At the r²SCAN level, cubic GeSe shows a longitudinal speed of sound in a polycrystal of 4.786 km/s, a transverse speed of sound in a polycrystal of 2.959 km/s and an elastic Debye temperature of 345.9 K. At the HSE level, Sr₂TiPbO₆ (space group P4/mmm, #123) shows a calculated band gap of 2.59 eV. According to GGA-PBEsol, BaNi₂GeAs (space group C2/m, #12) (44% unlike-species pairs, C2/m ordering) has a density of states within about 0.4 eV of the Fermi level of 0.624 states/eV per atom. At the GGA-PBEsol level, TiO2 (space group P3221) shows a lattice constant a of 5.712 Å, a lattice constant c of 6.274 Å, a density of 2.244 g/cm³, a mean distance to the nearest neighbour of 1.808 Å, a shortest distance from Ti to its first shell of neighbours of 1.808 Å and a longest distance from Ti to its first shell of neighbours of 1.808 Å. Experimentally, TiO2 (rutile, P42/mnm) has a density of 4.24 g/cm³ (specific gravity of mineral). According to HSE06@PBE, Cd₈S₇Se (space group P3m1, #156) has a calculated band gap of 1.48 eV. According to DFT-LDA, In2AsSb (space group P-4m2) has a formation energy of -0.14 eV per atom. According to GGA-PBE, Fe₃Ni₃P₄Cl₄ (space group Imm2, #44) (remark: not the ground state) has a formation energy of -0.17 eV per atom. According to DFT-LDA, Pb₂TiSnO₆ (space group I4/m, #87) ((110) plane strained biaxially by +0.5%) has a volume of 12.5 Å³ per atom. At the revPBE level, BaGe (space group Cmcm, #63) (at the lattice parameters of BaPb) shows a calculated band gap of 0.00 eV. At the PET-OMat-S (machine-learned potential) level, MnRu (space group Amm2, #38) shows a volume of 12.3 Å³ per atom. At the GGA-PBEsol level, Fe₄Ni (space group I4/mmm, #139) shows a density of 8.420 g/cm³, a mean distance to the nearest neighbour of 2.434 Å, a lattice constant a of 2.825 Å, a lattice constant c of 13.94 Å and a mean distance from the Ni site to its 8 nearest neighbours of 2.438 Å. At the LAK level, Pb₃Zr₂TiO₉ (space group Amm2, #38) shows a hole mass (harmonic mean over directions) of 0.617 m_e. At the r²SCAN level, a nanosheet of SnSb₂Te₄ (strained +0.75% along both in-plane axes) shows an ionization potential of 5.09 eV. According to BLYP, Ti₂W₅ (space group Fmmm, #69) has a density of states within about 0.2 eV of the Fermi level of 0.902 states/eV per atom. At the bond-order (force field) level, Cd2SeTe (space group R3m) (-2.4% biaxial strain in the (0001) plane) shows a volume of 29.8 Å³ per atom. At the PBE+D3(BJ) level, matlockite-type PbFBr shows a volume of 22.6 Å³ per atom. Measurements on it find a volume of 22.10 Å³/atom (diffraction). At the GGA-PBEsol level, SnS (space group Pnma, #62) ((100) plane strained biaxially by -3%) shows a volume of 22.5 Å³ per atom. When unstrained SnS (Pnma) is measured, the volume is 24.54 Å³/atom (diffraction). According to DFT-LDA, WMoSe₄ (space group P-6m2, #187) (at the lattice parameters of WMoS₄) has a calculated smallest direct gap of 1.259 eV. When unstrained WMoSe4 (alloy, P63/mmc) is measured, the smallest direct gap is 1.6 eV (80 K, reflectance). At the DFT-LDA level, ZnSn₃ (space group P6₃/mmc, #194) shows a density of states within about 0.2 eV of the Fermi level of 0.459 states/eV per atom. At the DFT-LDA level, PtAuNi2Si2 (space group P3m1) shows a density of states within about 0.2 eV of the Fermi level of 0.360 states/eV per atom. At the r²SCAN level, Sn₂GeSi₃N₈ (space group Pm, #6) (ε_[001] = -2.4%, uniaxial) shows a longest distance from N to its first shell of neighbours of 2.036 Å. At the MEAM (force field) level, hcp Co (space group P63/mmc) (-3% biaxial strain in the (0001) plane) shows a lowest optical phonon at the zone centre (negative if imaginary) of 151.9 cm⁻¹. At the PBE+D3 level, Cd₂SSe (space group R-3m, #166) ((0001) plane strained biaxially by -1.6%) shows a volume of 21.3 Å³ per atom. According to DFT-LDA, Ti4Mo2CN (space group P-3m1) has a density of states within about 0.2 eV of the Fermi level of 0.922 states/eV per atom.